Crystal; Space group; Case; observed; Theory; Volume [Å³/atom]
In2Ti2O7; C2/m; -1% biaxial strain in the (001) plane; -; PBEsol; 13.6
ZrTiZnGa; I4̄m2; biaxial ε∥ = -3.6%, (001) plane; -; PET-OMat-S (machine-learned potential); 16.7
Pt₃Te₂; R32; -; -; r2SCAN; 21.3
B19 TiAu; Pmma; at 5 GPa; TiAu (Pm-3m) at ambient pressure: volume 17.23 Å³/atom (diffraction); EAM (force field); 17.3
PuRh3; Pm-3m; +3% biaxial strain in the (110) plane; unstrained PuRh3 (Pm-3m): volume 16.11 Å³/atom (diffraction); PET-OMat-S (machine-learned potential); 17.0
FeCoPt₂Ni₂; P6̄m2; -; -; EAM (force field); 11.8
CH₇Ga₃O; P1̄; -; -; rVV10; 14.5
montroydite (mercury(II) oxide); Pnma; biaxial ε∥ = -0.8%, (010) plane; unstrained HgO (Pnma): volume 16.07 Å³/atom (diffraction); r²SCAN+D3(BJ); 16.1
HfNiSi₂; Pmn2₁; -; -; HSE06; 14.0
PuZn₂; Fd3̄m; -; volume 19.47 Å³/atom (diffraction); LDA; 17.0
YbNi₂As₂; I4/mmm; -; -; PBEsol; 15.5
BaNb₃O₈; P2₁/m; -; -; PBEsol; 15.1
SrCaAs₄; C2/m; -; -; HISS+SOC; 24.8
CsNaCd₂Sb₂; P3̄m1; +3% uniaxial deformation along [11̄00]; -; r2SCAN; 33.1
TaNbInC; P-3m1; -; -; AM05; 15.3
In₅Ga₂SbN₈; P3m1; -; -; r2SCAN; 14.9